* BiHgAgS₃ (space group #9): PET-OMAD-S (machine-learned potential) G_H 18.06 GPa, E_VRH 47.09 GPa, VRH Poisson's ratio 0.304, aggregate compressional wave velocity V_P 2.913 km/s, S-wave velocity of the polycrystalline material 1.547 km/s, Θ_D (elastic) 182.3 K
* SnCoAg₂ (space group #225): SevenNet-0 (machine-learned potential) formation enthalpy 0.33 eV atom⁻¹
* Al₄PAs₂Sb (space group #38): PBEsol directional harmonic mean hole mass ⟨1/m_h*⟩⁻¹ 0.244 m₀, energy relative to the Pmm2 ordering 16.10 meV per atom
* CuBiNF (space group P3m1): r2SCAN average volume per atom 16.9 Å^3/atom
* KCsGe₂Br₆ (space group #6), -3% uniaxial strain along [100]: rev-vdW-DF2 (remark: doubtful) directional harmonic mean hole mass ⟨1/m_h*⟩⁻¹ 2.034 m₀
* alpha-AlLiO₂, -1.5% uniaxial strain along [0001], other dimensions held: PBE average nearest-neighbor distance 1.970 Å, shortest Al–X distance (X in the first shell) 1.925 Å, longest Al bond length in the first coordination shell 1.925 Å
* Zr₂Ba₂SSe₅ (space group #38): PBE formation enthalpy -1.64 eV atom⁻¹
* CaBrCl (space group #10), +2.4% biaxial strain in the (001) plane, other dimensions held: HSE06 theoretical E_g (direct) 6.164 eV
* tetragonal BeSO₄: PET-OMAD-S (machine-learned potential) average volume per atom 11.9 Å^3/atom; vs experimental value: volume = 11.59 Å³/atom (diffraction)
* tetragonal SiS₂ (space group #122), +1.5% biaxial strain in the (001) plane, other dimensions held: PBEsol0 theoretical bandgap 4.58 eV
* MoS₂, atomically thin sheet, +1.5% uniaxial strain in its plane, at right angles to a shortest lattice vector, other dimensions held: PBE average nearest-neighbor distance 2.414 Å, vertical height h between the lowest and highest atoms 3.110 Å, shortest S–X distance (X in the first shell) 2.414 Å, longest S bond length in the first coordination shell 2.425 Å
* HfZrTi2Si8 (space group Amm2), -1% biaxial strain in the (001) plane: r2SCAN DOS within ~0.4 eV of E_F 0.236 states/eV per atom, strain energy per atom 3.234 meV per atom, mean in-plane stress σ_∥ (positive = tensile) -3.356 GPa
* MgNi2In (space group Fm-3m), on the lattice of MgAg2In: PBE DOS within ~0.2 eV of E_F 0.823 states/eV per atom, avg. Fermi velocity v_F 4.617 10⁵ m/s, max. atomic spin moment m_s 0.000 Bohr magnetons
* ZrCaTe₃ (space group #194): PET-OMat-S (machine-learned potential) average volume per atom 32.9 Å^3/atom
* Pb3CdSeTe3 (space group Pmmm), -3.6% uniaxial strain along [010]: PBEsol average volume per atom 29.6 Å^3/atom
* VFeO₄ (space group #22): PBEsol DOS within ~0.4 eV of E_F 0.264 states/eV per atom, max. atomic spin moment m_s 3.456 Bohr magnetons; vs experimental value: VFeO4 (P-1): ordered moment = 4.51 μB (for Fe, the largest of three sites, along the ellipse's major axis, at 2 K, by neutron diffraction)
* Pb₂SbVO₆ (space group #38), +2.25% biaxial strain in the (100) plane, other dimensions held: PET-MAD-S 1.6 (machine-learned potential) strain energy per atom 3.962 meV per atom, mean in-plane stress σ_∥ (positive = tensile) 1.558 GPa
* BiPt₂ (space group #129), +0.5% biaxial strain in the (100) plane: PBE c lattice constant 7.498 Å, calculated density 16.52 g cm⁻³, average nearest-neighbor distance 2.829 Å, shortest Pt–X distance (X in the first shell) 2.790 Å, longest Pt bond length in the first coordination shell 2.966 Å, strain perpendicular to the (100) plane -0.859 %
* SrCaHf2O6 (space group P4/mmm): r2SCAN (remark: doubtful: it includes the strain energy of another functional's geometry) formation enthalpy -3.65 eV atom⁻¹
* NbHfCN (space group #123): LDA average volume per atom 11.0 Å^3/atom
* monoclinic SnK₂Cl₆: r2SCAN shortest Sn–X distance (X in the first shell) 2.444 Å, longest Sn bond length in the first coordination shell 2.454 Å
* WSSe, atomically thin sheet: WC (remark: doubtful) work function 4.82 eV
* NbTaK₂O₆ (space group #99), +2% biaxial strain in the (001) plane, other dimensions held: r2SCAN (remark: doubtful) directional harmonic mean hole mass ⟨1/m_h*⟩⁻¹ 1.496 m₀
* Pd₃Mn₂Ti (space group #157): PBE lattice parameter a 7.588 Å, c lattice constant 5.456 Å
* Ge2CO2 (space group I-4m2), -0.5% biaxial strain in the (001) plane: r2SCAN+D3(BJ) strain energy per atom 0.687 meV per atom, mean in-plane stress σ_∥ (positive = tensile) -1.560 GPa
* AlGaIn₂S₆ (space group #8): SevenNet-0 (machine-learned potential) average volume per atom 23.7 Å^3/atom
* Ru₃MoTi₂Si₃ (space group #38): PET-OMAD-S (machine-learned potential) (remark: without LO-TO splitting) highest phonon wavenumber at q = 0 (without LO–TO splitting) 461 cm^-1
* Ge₈S₃Se₂Te₃ (space group #12): r2SCAN average volume per atom 23.7 Å^3/atom
* VCaAsO₆ (space group #8), -0.5% biaxial strain in the (001) plane: LDA (remark: doubtful) m_e* 4.27 m₀
* InGaS2, sheet, -2% biaxial strain in its plane: PET-MAD-S 1.6 (machine-learned potential) (remark: without LO-TO splitting) highest phonon wavenumber at q = 0 (without LO–TO splitting) 346 cm^-1
* rock-salt MgSe (space group Fm-3m): SCAN m_e* 0.30 m₀
* Hg₂AsBr (space group #160): TPSS theoretical bandgap 0.00 eV